Au2Rb2SeS in Amm2, orthorhombic | hybrid DFT (HSE06) | cell length a: 7.049 Å | unit cell dimension b: 6.816 Å | cell length c: 8.277 Å | mass density: 5.645 g cm⁻³ | average nearest-neighbor distance: 2.713 Å | average distance d_avg from S to the 2 nearest atoms: 2.315 Å
calcite CaCO3 in R-3c, at 16 GPa | hybrid DFT (HSE06) | cell length a: 4.924 Å | cell length c: 15.25 Å | mass density: 3.114 g cm⁻³ | average nearest-neighbor distance: 1.468 Å | minimum distance from Ca to its nearest neighbors: 2.247 Å | maximum first-shell Ca–neighbour separation r_max: 2.247 Å [measured: CaCO3 (calcite, R-3c) at ambient pressure: a = 4.99, c = 17.04 Å, density = 2.711 g/cm³ (X-ray density)]
Zn3CdSe3Te in R3m, rhombohedral | DFT (r2SCAN) | cell length a: 4.164 Å | cell length c: 40.96 Å | mass density: 5.451 g cm⁻³ | average nearest-neighbor distance: 2.488 Å
TiSiC2 in P3m1, trigonal, -1% uniaxial deformation along [0001] | hybrid DFT (HSE06) | cell length a: 3.237 Å | cell length c: 5.054 Å | mass density: 3.620 g cm⁻³ | average nearest-neighbor distance: 1.908 Å | minimum distance from Ti to its nearest neighbors: 1.960 Å | maximum first-shell Ti–neighbour separation r_max: 2.095 Å
AlB3As4 in R3m, rhombohedral | DFT (r2SCAN) | cell length a: 3.525 Å | cell length c: 35.33 Å | mass density: 4.707 g cm⁻³ | average nearest-neighbor distance: 2.111 Å | minimum distance from B to its nearest neighbors: 2.072 Å | maximum first-shell B–neighbour separation r_max: 2.145 Å
γ-germanium telluride in Pnma, orthorhombic, biaxial ε_∥ = +2%, (001) plane | r2SCAN+rVV10 | cell length a: 12.28 Å | unit cell dimension b: 4.265 Å | cell length c: 4.263 Å | mass density: 5.956 g cm⁻³ | average nearest-neighbor distance: 2.805 Å | minimum distance from Te to its nearest neighbors: 2.805 Å [measured: unstrained GeTe (rhombohedral, R3m): density = 6.19 g/cm³]
ZrHfN2O in I4mm, tetragonal, at 6 GPa | DFT (r2SCAN) | cell length a: 3.946 Å | cell length c: 10.88 Å | mass density: 6.151 g cm⁻³ | average nearest-neighbor distance: 2.005 Å | minimum distance from O to its nearest neighbors: 1.925 Å | maximum first-shell O–neighbour separation r_max: 1.943 Å
ordered Ge0.75Si0.25 in R3m, rhombohedral, biaxial ε_∥ = -1%, (0001) plane | DFT (r2SCAN) | cell length a: 3.926 Å | cell length c: 19.49 Å | mass density: 4.712 g cm⁻³ | average nearest-neighbor distance: 2.404 Å | minimum distance from Si to its nearest neighbors: 2.396 Å | maximum first-shell Si–neighbour separation r_max: 2.400 Å
AlZr2N in C2/m, monoclinic | DFT (r2SCAN) | cell length a: 5.610 Å | unit cell dimension b: 3.237 Å | cell length c: 7.470 Å | mass density: 5.649 g cm⁻³ | average nearest-neighbor distance: 2.447 Å | average distance d_avg from Al to the 12 nearest atoms: 3.114 Å
AlB5P5As in Pm | DFT (r2SCAN) | cell length a: 5.840 Å | unit cell dimension b: 3.323 Å | cell length c: 8.264 Å | mass density: 3.219 g cm⁻³ | average nearest-neighbor distance: 2.013 Å | conventional unit-cell parameter β: 90.22 °
silicon carbide (SiC) in Imm2, orthorhombic, at 8 GPa | DFT (r2SCAN) | cell length a: 3.033 Å | unit cell dimension b: 5.580 Å | cell length c: 5.131 Å | mass density: 3.067 g cm⁻³ | average nearest-neighbor distance: 1.731 Å | minimum distance from C to its nearest neighbors: 1.607 Å [measured: SiC (4-layer polytype, P63mc) at ambient pressure: density = 3.2 g/cm³ (ceramic, sintered, mixed 4H/6H, powder with 1.69 wt% O)]
Al3P2As in P3m1, trigonal, at 3 GPa | DFT (r2SCAN) | cell length a: 3.875 Å | cell length c: 9.491 Å | mass density: 2.931 g cm⁻³ | average nearest-neighbor distance: 2.357 Å | minimum distance from As to its nearest neighbors: 2.397 Å | maximum first-shell As–neighbour separation r_max: 2.424 Å
GaAl6BN8 in P-4m2, +1% biaxial strain in the (001) plane | DFT (r2SCAN) | cell length a: 6.148 Å | cell length c: 4.234 Å | mass density: 3.678 g cm⁻³ | average nearest-neighbor distance: 1.808 Å | minimum distance from Ga to its nearest neighbors: 1.954 Å | maximum first-shell Ga–neighbour separation r_max: 1.954 Å
SnSr2I6 in C2/m, monoclinic | r2SCAN+rVV10 | cell length a: 19.37 Å | unit cell dimension b: 4.664 Å | cell length c: 8.842 Å | mass density: 4.431 g cm⁻³ | average nearest-neighbor distance: 3.229 Å | conventional unit-cell parameter β: 98.09 °
InIrFeHf in F-43m, cubic | DFT (r2SCAN) | cell length a: 6.343 Å | mass density: 14.09 g cm⁻³ | average nearest-neighbor distance: 2.746 Å
ordered Cd0.5Zn0.5S in P6_3mc, hexagonal | DFT (r2SCAN) | cell length a: 3.967 Å | cell length c: 13.14 Å | mass density: 4.486 g cm⁻³ | average nearest-neighbor distance: 2.385 Å | minimum nearest-neighbour distance for Cd: 2.504 Å
zinc-blende aluminum arsenide in F-43m, cubic, biaxial ε_∥ = +1%, (111) plane | DFT (r2SCAN) | cell length a: 5.707 Å | mass density: 3.642 g cm⁻³ | average nearest-neighbor distance: 2.460 Å | minimum distance from As to its nearest neighbors: 2.460 Å | maximum first-shell As–neighbour separation r_max: 2.475 Å | out-of-plane strain normal to (111): -0.475 % [measured: unstrained AlAs (zincblende, F-43m): a = 5.661 Å (298 K), density = 3.76 g/cm³]
InSc3S in Pm-3m, cubic | DFT (r2SCAN) | cell length a: 4.805 Å | mass density: 4.218 g cm⁻³ | average nearest-neighbor distance: 2.601 Å
ordered InSe0.75S0.25 in R3m, rhombohedral, +1% uniaxial deformation along [11-20] | r2SCAN+D3(BJ) | cell length a: 3.986 Å | cell length c: 50.00 Å | mass density: 5.239 g cm⁻³ | average nearest-neighbor distance: 2.613 Å | minimum distance from Se to its nearest neighbors: 2.633 Å | maximum first-shell Se–neighbour separation r_max: 2.640 Å
Ga3InAs2Sb2 in Amm2, orthorhombic, at 8 GPa | DFT (r2SCAN) | cell length a: 4.107 Å | unit cell dimension b: 8.182 Å | cell length c: 11.63 Å | mass density: 6.097 g cm⁻³ | average nearest-neighbor distance: 2.463 Å | minimum distance from Ga to its nearest neighbors: 2.401 Å
Ga5In3P2As6 in R3m, rhombohedral, at 1 GPa | DFT (r2SCAN) | cell length a: 4.063 Å | cell length c: 80.11 Å | mass density: 5.238 g cm⁻³ | average nearest-neighbor distance: 2.460 Å | minimum distance from P to its nearest neighbors: 2.359 Å | maximum first-shell P–neighbour separation r_max: 2.543 Å
In6AlP6Sb in R3m | DFT (PBEsol) | cell length a: 4.173 Å | cell length c: 71.93 Å | mass density: 4.701 g cm⁻³ | average nearest-neighbor distance: 2.528 Å
Ba2MgIn3 in Cm, +0.75% biaxial strain in the (001) plane | DFT (r2SCAN) | cell length a: 12.38 Å | unit cell dimension b: 5.275 Å | cell length c: 8.651 Å | mass density: 5.327 g cm⁻³ | average nearest-neighbor distance: 3.218 Å | minimum distance from Ba to its nearest neighbors: 3.578 Å
Zn2Au2Pd in R-3m, rhombohedral, at 3 GPa | DFT (r2SCAN) | cell length a: 4.289 Å | cell length c: 14.25 Å | mass density: 13.84 g cm⁻³ | average nearest-neighbor distance: 2.610 Å | minimum distance from Au to its nearest neighbors: 2.602 Å | maximum first-shell Au–neighbour separation r_max: 3.251 Å
NaSbSe2 in R-3m | hybrid DFT (HSE06) | cell length a: 4.111 Å | cell length c: 21.16 Å | mass density: 4.869 g cm⁻³ | average nearest-neighbor distance: 2.919 Å | minimum distance from Na to its nearest neighbors: 3.038 Å | maximum first-shell Na–neighbour separation r_max: 3.038 Å [measured: NaSbSe2 (β, NaCl type, high-temperature modification, Fm-3m): density = 4.73 g/cm³ (X-ray density)]
Pt10TaHf in C2/m, monoclinic, biaxial ε_∥ = -1%, (001) plane | DFT (r2SCAN) | cell length a: 7.817 Å | unit cell dimension b: 7.961 Å | cell length c: 6.322 Å | mass density: 20.50 g cm⁻³ | average nearest-neighbor distance: 2.744 Å | minimum distance from Pt to its nearest neighbors: 2.712 Å
LiAuY in Cm, monoclinic | DFT (r2SCAN) | cell length a: 8.870 Å | unit cell dimension b: 7.243 Å | cell length c: 4.439 Å | mass density: 7.875 g cm⁻³ | average nearest-neighbor distance: 2.746 Å | average distance d_avg from Y to the 12 nearest atoms: 3.172 Å
KNaMg2P2 in P4mm | DFT (PBEsol) | cell length a: 4.356 Å | cell length c: 7.236 Å | mass density: 2.088 g cm⁻³ | average nearest-neighbor distance: 2.799 Å
Al2Se5 in C2/m, monoclinic, -3% uniaxial deformation along [010] | r2SCAN+D3(BJ) | cell length a: 12.82 Å | unit cell dimension b: 3.661 Å | cell length c: 9.143 Å | mass density: 4.340 g cm⁻³ | average nearest-neighbor distance: 2.403 Å | minimum distance from Se to its nearest neighbors: 2.333 Å
InGa2AlAs4 in Amm2 | hybrid DFT (HSE06) | cell length a: 4.092 Å | unit cell dimension b: 8.184 Å | cell length c: 11.60 Å | mass density: 4.968 g cm⁻³ | average nearest-neighbor distance: 2.480 Å | minimum distance from Ga to its nearest neighbors: 2.446 Å
beta-yttrium disilicate, biaxial ε_∥ = -0.75%, (100) plane | DFT (r2SCAN) | cell length a: 6.917 Å | unit cell dimension b: 8.924 Å | cell length c: 4.697 Å | mass density: 4.042 g cm⁻³ | average nearest-neighbor distance: 1.737 Å | minimum distance from O to its nearest neighbors: 1.618 Å [measured: Y2Si2O7 (C2/m): a = 6.9, b = 8.98, c = 4.72 Å (on the paper's own axes); unstrained Y2Si2O7 (keiviite, monoclinic, thortveitite group, C2/m): density = 4.05 g/cm³]
Ba4Hg2BiAsSb2 in Pm | DFT (r2SCAN) | cell length a: 8.593 Å | unit cell dimension b: 4.926 Å | cell length c: 9.162 Å | mass density: 6.631 g cm⁻³ | average nearest-neighbor distance: 3.089 Å | conventional unit-cell parameter β: 107.4 °